DFT results

Formula; Symmetry; Functional; Formation energy from the elements [eV atom⁻¹]; expt.
marcasite CrSb2; -; vdW-DF-cx; 0.06; -
K8Br4Cl3; C2/m; r2SCAN+rVV10; -1.94; -
Heusler Ni2VSn; Fm-3m; r2SCAN0; -0.27; -
BaU2S5; I4/mcm; r2SCAN meta-GGA; -2.02; -
Ir5MnV4; P4/mmm; r2SCAN meta-GGA; -0.54; -
Y3La2N4; C2/m; r2SCAN meta-GGA; -1.56; -
La6ReCl10; P1; r2SCAN+rVV10; -2.25; -
H-phase Ti2CS; -; r2SCAN0; -1.44; -
spinel Cr2FeS4; -; r2SCAN meta-GGA; -0.94; formation enthalpy -488.4 kJ/mol (powder, 298.15 K, solid-state galvanic cell EMF)
Al2Y3; P42/mnm; r2SCAN meta-GGA; -0.40; formation enthalpy -234.4 kJ/mol (Calvet calorimetry)
Ho4DySm3; Pmn21; r2SCAN meta-GGA; 0.01; -
Pu3URb4S8; R-3m; r2SCAN+rVV10; -1.92; -
TaCa5N4F2; Amm2; r2SCAN meta-GGA; -1.95; -
InI; Cmcm; MS2; -0.37; formation enthalpy -116.4 kJ/mol (298 K)
Mn3As; I4/mmm; r2SCAN meta-GGA; -0.15; -
C15 V2Hf; Fd-3m; r2SCAN0; -0.27; -